DFT results

We ran DFT-PBEsol on CdO [Fm-3m] (remark: without LO-TO splitting) and found that its highest zone-center phonon is 253 cm⁻¹. Experiment gives CdO (Fm-3m) a highest zone-centre phonon of 262 cm⁻¹ (rocksalt, infrared measurements).